Benchmark for LiGa(SeO3)2 (I-42d)

Volume
- measured: 13.65 Å³/atom (173 K, diffraction)
- calculated, r2SCAN meta-GGA: 13.78 Å³/atom